We ran HSE06 hybrid DFT on Mg2Si5As8 [P-4] and found that its calculated energy band gap is 0.2 eV.

When La4B6O15 [C2/c] is calculated with r2SCAN meta-GGA, the calculated energy band gap is 5.2 eV.

When GeSi8 [P21/m] is calculated with HSE06 hybrid DFT, the calculated energy band gap is 1.2 eV.

When melilite-type BeCa2Si2O7 is calculated with HSE06 hybrid DFT, the calculated energy band gap is 6.9 eV.

We ran HSE06 hybrid DFT on AlGeSe [R-3m] and found that its calculated energy band gap is 1.4 eV.

We ran r2SCAN meta-GGA on ZnB2O4 [I-4] and found that its calculated energy band gap is 5.6 eV.

When NiNbSrLi2Na3As4 [P1] is calculated with HSE06 hybrid DFT, the calculated energy band gap is 1.1 eV.

When HfRbCsO3 [C2/c] is calculated with DD-r2SCANH with spin-orbit coupling, the calculated energy band gap is 6.5 eV.

When InGa3O8H4 [Pm] is calculated with HSE06 hybrid DFT, the calculated energy band gap is 4.6 eV.

Experiment gives CaTiO3 (perovskite, Pnma) a band gap of 3.56 eV. When CaTiO3 [Pbcm] is calculated with DD-r2SCANH, the calculated energy band gap is 4.6 eV.

We ran HSE06 hybrid DFT on AlIrY2H12 [I-42d] and found that its calculated energy band gap is 3.9 eV.

Experimentally, SnTiO3 (R-3) has a band gap of 1.82 eV (powder, diffuse reflectance). When SnTiO3 [R-3] is calculated with HSE06 hybrid DFT, the calculated energy band gap is 2.6 eV.

We ran HSE06 hybrid DFT on VLiS2 [R3m] and found that its calculated energy band gap is 1.6 eV.

We ran HSE06 hybrid DFT on NbSnGaO6 [Pna21] and found that its calculated energy band gap is 4.7 eV.

When In5Tl6AuCs8 [R-3c] is calculated with HSE06 hybrid DFT, the calculated energy band gap is 0.9 eV.

We ran GGA-PBEsol on CuLi2Si2 [I41/amd] and found that its calculated energy band gap is 0.0 eV.

We ran HSE06 hybrid DFT on KMg3AlSi3O12H2 [P1] and found that its calculated energy band gap is 6.1 eV.

When Zn2CaGe2 [C2/m] is calculated with r2SCAN meta-GGA, the calculated energy band gap is 0.0 eV.

We ran DD-RSH-CAM with spin-orbit coupling on MgGa3ZrN5 [R3m] and found that its calculated energy band gap is 3.2 eV.

We ran HSE06 hybrid DFT on Ge2Te3 [C2] and found that its calculated energy band gap is 1.3 eV.

When CuBiTe2 [Pnma] is calculated with HSE06 hybrid DFT, the calculated energy band gap is 0.7 eV.

When PbSr3S4 [Pm-3m] is calculated with HSE06 hybrid DFT, the calculated energy band gap is 1.9 eV.

We ran r2SCANh on TaZr3O3NS4 [P21] and found that its calculated energy band gap is 3.1 eV.

When Nb4CaLi2O8 [P2/m] is calculated with DD-r2SCANH with spin-orbit coupling, the calculated energy band gap is 2.3 eV.

In experiments on ZnGeN2 (orthorhombic, Pna21), the band gap is 3.3 eV. We ran DD-RSH-CAM with spin-orbit coupling on ZnGeN2 [I-42d] and found that its calculated energy band gap is 3.5 eV.

In experiments on ZnSiAs2 (chalcopyrite, I-42d), the band gap is 1.74 eV (298 K, pseudodirect). We ran G0W0 with spin-orbit coupling on ZnSiAs2 [Pna21] and found that its calculated energy band gap is 1.8 eV.

When KGaAl2SnP4 [P63mc] is calculated with HSE06 hybrid DFT, the calculated energy band gap is 1.5 eV.

When Ga4GeSe4 [Pa-3] is calculated with HSEsol, the calculated energy band gap is 2.1 eV.

We ran HSE06 hybrid DFT on NaAsTeO6 [P321] and found that its calculated energy band gap is 3.1 eV.

When TaNb2TeIBr3Cl3 [Cm] is calculated with DD-r2SCANH with spin-orbit coupling, the calculated energy band gap is 1.8 eV.

When ordered CdSb0.5As0.5 [P21/c] is calculated with HSE06 hybrid DFT, the calculated energy band gap is 0.4 eV.

When Pd4Au6Po4Te7 [P-3m1] is calculated with r2SCAN+rVV10, the calculated energy band gap is 0.0 eV.